C3H6CdO6 (C2/c): theory against experiment

Volume. Calculations give 9.64 Å³/atom with r²SCAN+rVV10. Experiment gives 9.90 Å³/atom (293 K, diffraction).